First-principles data

Ga2 S1 Se1, two-dimensional crystal by DFT-HSE06 (remark: doubtful) => VBM depth below vacuum 6.72 eV
C3 Ge1 Si3 Sn1 [R3m], (11-20) surface plane, film thickness 8.4 Å by DFT-PBEsol => VBM depth below vacuum 4.52 eV
Al3GaSe4 (aluminum gallium selenide), two-dimensional crystal by r2SCAN+D3(BJ) (remark: doubtful) => VBM depth below vacuum 5.93 eV
InGaP2 (indium gallium phosphide) [P3m1], (11-20) surface plane, film thickness 6.1 Å by DFT-PBE => VBM depth below vacuum 5.52 eV
MnBi2S4 (manganese bismuth sulfide) [R-3m], two-dimensional crystal, 2L by rev-vdW-DF2 => VBM depth below vacuum 5.74 eV
S3 Se1 W2 [Pm], two-dimensional crystal, layer number N = 1 by HSE06@PBE (remark: doubtful) => VBM depth below vacuum 5.50 eV
Br4 F2 Mg3 [I4/mmm], (100) surface plane, film thickness 7.7 Å by WC => VBM depth below vacuum 7.22 eV
Ga4 S2 Se1 Te1, two-dimensional crystal by HSE06@PBE (remark: doubtful) => VBM depth below vacuum 5.54 eV
Ge1 I2 La1 Y1 [R3m], two-dimensional crystal, layer number N = 1 by DFT (LDA) (remark: doubtful) => VBM depth below vacuum 4.82 eV
sphalerite (ZnS), (110) surface plane, film thickness 9.5 Å by DFT-PBEsol => VBM depth below vacuum 6.03 eV [experiment: ionisation energy = 7.5 eV ((110) face, photoemission)]
GaVC2 (gallium vanadium carbide) [P6_3mc], (11-20) surface plane, film thickness 6.6 Å by DFT-PBEsol => VBM depth below vacuum 4.62 eV
Pb4Se3S, sheet by DFT-PBEsol => VBM depth below vacuum 4.38 eV
Bi1 Sb3 Se1 Te5 [Cm], (010) surface plane, film thickness 8.5 Å by DFT-PBEsol => VBM depth below vacuum 4.80 eV
BPS4 [I-4], (100) surface, 10.6 Å film by PBE0@PBE => VBM depth below vacuum 6.50 eV
Ta2O5 (tantalum oxide) [Cmmm], (010) surface plane, film thickness 6.6 Å by DFT-PBEsol => VBM depth below vacuum 5.68 eV
GaAlSb2 (gallium aluminum antimonide) [R3m], (11-20) surface plane, film thickness 4.4 Å by DFT-PBEsol => VBM depth below vacuum 5.04 eV
Ba2ScTaS6 (barium scandium tantalum sulfide) [R-3], (11-20) surface plane, film thickness 10.6 Å by DFT-PBE => VBM depth below vacuum 5.84 eV
Al1 C1 In1 O1 [P3m1], (11-20) surface plane, film thickness 3.4 Å by DFT-PBEsol => VBM depth below vacuum 5.11 eV
monoclinic Li2SO4, (100) surface plane, film thickness 8.1 Å by DFT-PBE => VBM depth below vacuum 7.26 eV
MgGeN2 [P3m1], (11-20) surface, 9.6 Å film by PBE0@PBE => VBM depth below vacuum 6.09 eV
CdZn3O4 [P3m1], (11-20) surface, 8.2 Å film by DFT (LDA) => VBM depth below vacuum 6.24 eV
hexagonal Na3P [P63/mmc], (0001) surface, 4.4 Å film by DFT-r2SCAN => VBM depth below vacuum 2.58 eV
Hf1 S2 Se2 Zr1 [Cm], two-dimensional crystal, 3L by PBE+D3(BJ) => VBM depth below vacuum 5.73 eV
In6 S2 Se3 Te1, two-dimensional crystal by DFT-PBE (remark: doubtful) => VBM depth below vacuum 5.87 eV
I-Cu2WS4, two-dimensional crystal, 2L by SCAN => VBM depth below vacuum 5.92 eV
O2 Si1, slab model of the (100) surface, roughly 13 angstroms thick by DFT-PBE => VBM depth below vacuum 8.56 eV
Sr2TiSnO6 (strontium titanium tin oxide) [I4/m], (100) surface plane, film thickness 11.3 Å by DFT-r2SCAN => VBM depth below vacuum 6.54 eV
NaSnN (sodium tin nitride) [P6_3mc], (11-20) surface plane, film thickness 5.0 Å by DFT-HSE06 => VBM depth below vacuum 4.09 eV
WSSe, sheet by DFT-PBE (remark: doubtful) => VBM depth below vacuum 5.76 eV
hexagonal InN, (10-10) surface plane, film thickness 15.5 Å by DFT-PBEsol => VBM depth below vacuum 5.27 eV
orthorhombic GeSe, two-dimensional crystal, layer number N = 1 by DFT (LDA) => VBM depth below vacuum 4.75 eV [experiment: GeSe (orthorhombic (GeS-type, Pnma)): ionisation energy = 5.47 eV (photoemission)]
B1 N1 [P-6m2], two-dimensional crystal, layer number N = 1 by PW91 => VBM depth below vacuum 5.87 eV